First-principles data

compound; symmetry; system; method; remark; result; experiment
hexagonal RaAg; P63/mmc; -; r2SCAN+rVV10; -; atomic volume 43.3 Å3/atom; -
tetragonal Al2SbAs; P-4m2; O_i center; the study of a defect in DD-RSH-CAM (on r2SCAN+rVV10's structures); -; "DD-RSH-CAM acceptor ionisation energy of the defect, measured from the valence band edge 0.78 eV; distance of the deepest charge transition level from the closer band edge, calculated with DD-RSH-CAM 0.64 eV"; -
BaPbO2; C2/c; -; r2SCAN, over all directions; -; electron effective mass 0.61 m_0; -
monoclinic K3(SH)S; P21/c; -; HSE06; -; calculated electronic band gap 2.84 eV; -
La2MgHfO6; P21/c; -; HSE06; -; heat of formation -3.46 eV per atom; -
tetragonal NbNi2B2; I4/mmm; (114) surface; r²SCAN; -; surface energy per unit area 2.98 J/m²; -
tetragonal Ba3VO5; I4/mcm; -; HSE06; -; "calculated direct gap Eg^dir 2.50 eV; density ρ 5.75 g/cc; decomposition energy (negative if stable) 6 meV/atom"; -
trigonal NiIr2F9; P321; -; r²SCAN; -; "elongation of the equilibrium crystal habit 1; flatness of the equilibrium crystal habit 1.01; fraction of the Wulff shape covered by the predominant {hkl} family 64 %; area-weighted mean surface energy from the Wulff construction 0.55 J/m²; formation energy of a 5 nm nanoparticle -1.658 eV per atom; degree of sphericity of the equilibrium crystal habit 0.90"; -
cubic Ga4SiS4; Pa-3; -; r²SCAN; no self-trapped carrier was found; energy gain upon hole self-trapping 0.00 eV; -
orthorhombic CdGaPS; Pca21; -; HSE06; -; "calculated direct gap Eg^dir 2.33 eV; calculated band gap including spin-orbit coupling 2.31 eV"; -
cubic Sc3Ga5O12; Ia-3d; V_Ga^0 center, at the Ga-rich extreme; r²SCAN; -; formation enthalpy 7.85 eV; -
SmScO3; Pnma; -; r2SCAN+rVV10; -; atomic volume 12.6 Å3/atom; volume 12.70 Å³/atom (diffraction)
orthorhombic CaTi2O4; Cmcm; (110) surface; r²SCAN; -; work function φ 2.22 eV; -
Sr3(BO3)P; P63/mmc; -; r²SCAN; -; "density ρ 3.83 g/cc; decomposition energy (negative if stable) -44 meV/atom; cohesion energy 5.51 eV per atom"; -
cubic In2V2O7; Fd-3m; (331) surface; r²SCAN; -; surface energy per unit area 0.87 J/m²; -
rock-salt HfN; Fm-3m; (100) surface; RPBE; on (100), with the saddle 0.03 eV below the gas; dissociative adsorption barrier of gas-phase H2O (RPBE) 0.00 eV; -
monoclinic SiSeS; P21/c; -; r2SCAN+D4; -; "density ρ 3.09 g/cc; decomposition energy (negative if stable) 2 meV/atom"; SiSeS (phase not stated): density 2.63 g/cm³ (orthorhombic, shock-synthesised)
orthorhombic Pu2BeSi3; Fmmm; -; r²SCAN; -; net spin moment 0.00 Bohr magnetons per atom; -
hexagonal HfNbGaC; P63mc; -; r²SCAN; -; heat of formation -0.74 eV per atom; -
cubic Li2PdSb; Fm-3m; -; r2SCAN+rVV10; -; atomic volume 15.3 Å3/atom; -
monoclinic Hf5NbC5; C2/m; -; r²SCAN; -; "shear modulus 161 GPa; E 390 GPa"; -
tetragonal Cd3BeS4; I-42m; -; NEVPT2; -; "Co²⁺ ⁴A_2 → ⁴T_1(F) transition energy 0.765 eV; E(⁴T_1(P)) of Co²⁺ 2.31 eV"; -
orthorhombic ZrNb2C; Cmmm; (021) surface; r2SCAN+rVV10; -; work function φ 4.29 eV; -
cubic PdInSb; F-43m; -; r2SCAN+rVV10; -; "density ρ 8.52 g/cc; decomposition energy (negative if stable) 38 meV/atom; cohesion energy 3.69 eV per atom; density of states at the Fermi level 0.31 per eV per atom"; -
monoclinic Sr2LaSbO6; P21/c; -; HSE06, of the electrons alone, at long wavelengths; -; "optical birefringence 0.014; index of refraction (n) 1.900"; -
β-Mn2V2O7; C2/m; -; r2SCAN+U; -; minimum anti-site pair energy 1.75 eV; -
orthorhombic Ru3Al2Si4; Cmcm; -; r²SCAN; -; "density ρ 6.19 g/cc; decomposition energy (negative if stable) 46 meV/atom; cohesion energy 5.56 eV per atom; density of states at the Fermi level 0.18 per eV per atom"; -
orthorhombic Ba2ZnAs2; Ibam; -; r²SCAN; -; heat of formation -1.17 eV per atom; -
ReOs; Pmma; no spin; r²SCAN; -; "density ρ 21.82 g/cc; cohesion energy 7.93 eV per atom; density of states at the Fermi level 0.654 per eV per atom"; -
monoclinic tungsten dioxide; -; -; r2SCAN+U; -; density ρ 10.46 g/cc; density 10.8 g/cm³ (monoclinic, 298 K)
monoclinic Sc6AsS3; C2/m; -; r²SCAN; -; heat of formation -1.56 eV per atom; -
orthorhombic BiCd2O2(AsO4); Cmc21; -; PBEsol; -; incompressibility 99 GPa; -